First-principles data

We ran GFN1-xTB (tight binding) on ordered InP<sub>0.8</sub>Sb<sub>0.2</sub> (I-4, No. 82) and found that its V/N is 27.8 Å³ per atom.
When BaMnGa<sub>2</sub>Ge (P4/mmm, No. 123) is calculated with AM05, the V/N is 20.3 Å³ per atom.
When Sn4TeSeS6 (R3m) is calculated with DFT (r2SCAN), the V/N is 25.5 Å³ per atom.
We ran PET-OMat-S (machine-learned potential) on RbYTe<sub>2</sub> (R3m, No. 160) and found that its V/N is 38.2 Å³ per atom.
We ran DFT (PBEsol) on PtTe<sub>5</sub> (P-1, No. 2) and found that its V/N is 28.2 Å³ per atom.
When IrPt2 (Immm) is calculated with r2SCAN+rVV10, the V/N is 14.8 Å³ per atom.
When Cu2ZnSnSe3Te (Cm) is calculated with DFT (r2SCAN), the V/N is 24.4 Å³ per atom.
We ran DFT (PBEsol) on Cu<sub>2</sub>ZnSiSSe<sub>3</sub> (Cm, No. 8) (+0.8% (001) biaxial strain) and found that its V/N is 20.0 Å³ per atom.
When Sr2AsI (R-3m) (+3% uniaxial strain along [1-100]) is calculated with DFT (r2SCAN), the V/N is 36.7 Å³ per atom.
We ran DFT-LDA on SrZn<sub>2</sub>In (F-43m, No. 216) and found that its V/N is 21.0 Å³ per atom.
We ran SCAN+rVV10 on LuTaGe4 (Amm2) and found that its V/N is 17.4 Å³ per atom.
When InGa<sub>3</sub>N<sub>3</sub>As (Cm, No. 8) (+2% (010) biaxial strain) is calculated with PET-OMat-S (machine-learned potential), the V/N is 15.6 Å³ per atom.
We ran hybrid DFT (HSE06) on MgCdSi<sub>2</sub>P<sub>4</sub> (I-4, No. 82) (+1.2% (001) biaxial strain) and found that its V/N is 21.2 Å³ per atom.
We ran DFT (r2SCAN) on Ta2Mo3C2N3 (P3m1) and found that its V/N is 10.5 Å³ per atom.
We ran r2SCAN+rVV10 on LaPt4Zn2 (I4/mmm) and found that its V/N is 17.2 Å³ per atom.
We ran DFT (PBEsol) on B<sub>4</sub>CO<sub>4</sub> (I-4, No. 82) (P = 10 GPa) and found that its V/N is 6.4 Å³ per atom.
When Mn<sub>3</sub>Pt<sub>2</sub> (P4/mmm, No. 123) (-1% uniaxial deformation along [100]) is calculated with DFT (PBEsol) (remark: not the ground state; doubtful), the V/N is 13.6 Å³ per atom.
When CaSn3O4 (P-62c) is calculated with hybrid DFT (HSE06), the V/N is 17.3 Å³ per atom.
We ran hybrid DFT (HSE06) on InGa<sub>2</sub>BAs<sub>4</sub> (R3m, No. 160) (-2.4% (0001) biaxial strain) and found that its V/N is 21.1 Å³ per atom.
We ran r2SCAN-L on TiAu<sub>2</sub>Zn (Fm-3m, No. 225) and found that its V/N is 16.5 Å³ per atom.
When Ge<sub>4</sub>SnC<sub>3</sub> (P3m1, No. 156) is calculated with DFT (r2SCAN), the V/N is 15.7 Å³ per atom.
We ran TM on NbIrCo (P63/mmc) and found that its V/N is 13.7 Å³ per atom.
We ran optB88-vdW on SiO<sub>2</sub> (P6<sub>3</sub>22, No. 182) and found that its V/N is 15.4 Å³ per atom. In the lab, SiO2 (P3121) shows a volume of 12.62 Å³/atom (diffraction).
We ran MS0 on AgMn2TlTe4 (I-42m) and found that its V/N is 32.3 Å³ per atom.